1. B-type Y2O3, ε_[100] = +0.75%, uniaxial: DFT (PBEsol) (remark: without LO-TO splitting) maximum zone-center phonon frequency (no LO-TO splitting) 601 cm^-1; vs experiment: unstrained Y2O3 (Ia-3): highest zone-centre phonon = 592 cm⁻¹ (powder, Raman)
2. Zn2TiGeO6 (R3): DFT (PBEsol) (remark: without LO-TO splitting) maximum zone-center phonon frequency (no LO-TO splitting) 744 cm^-1
3. In6P4SbAs (Cm), +1.5% biaxial strain in the (010) plane: DFT (PBEsol) (remark: without LO-TO splitting) maximum zone-center phonon frequency (no LO-TO splitting) 308 cm^-1
4. MgLu2HfO6 (R3): DFT (r2SCAN) (remark: without LO-TO splitting) maximum zone-center phonon frequency (no LO-TO splitting) 674 cm^-1
5. Sc3Zr (P4/mmm): DFT (PBEsol) (remark: without LO-TO splitting) maximum zone-center phonon frequency (no LO-TO splitting) 190 cm^-1
6. Sn4SSeTe2 (R-3m), at 1.5 GPa: PET-MAD-S 1.6 (machine-learned potential) (remark: without LO-TO splitting) maximum zone-center phonon frequency (no LO-TO splitting) 198 cm^-1
7. CaLaPrZn (I4/mmm): PET-OMat-S (machine-learned potential) (remark: without LO-TO splitting) maximum zone-center phonon frequency (no LO-TO splitting) 151 cm^-1
8. Ta4N3 (I4/mmm), uniaxial [001] strain of +2.4%, laterally clamped: DFT (r2SCAN) (remark: without LO-TO splitting) maximum zone-center phonon frequency (no LO-TO splitting) 559 cm^-1
9. Au8SF6 (R-3): DFT (PBEsol) (remark: without LO-TO splitting) maximum zone-center phonon frequency (no LO-TO splitting) 398 cm^-1
10. WAlB4 (P6/mmm): DFT (r2SCAN) (remark: without LO-TO splitting) maximum zone-center phonon frequency (no LO-TO splitting) 919 cm^-1
11. Ti4N (Pm-3m): DFT (PBEsol) (remark: without LO-TO splitting) maximum zone-center phonon frequency (no LO-TO splitting) 619 cm^-1
12. L12 TiPd3, ε_[111] = +1.5%, uniaxial: hybrid DFT (HSE06) (remark: without LO-TO splitting) maximum zone-center phonon frequency (no LO-TO splitting) 224 cm^-1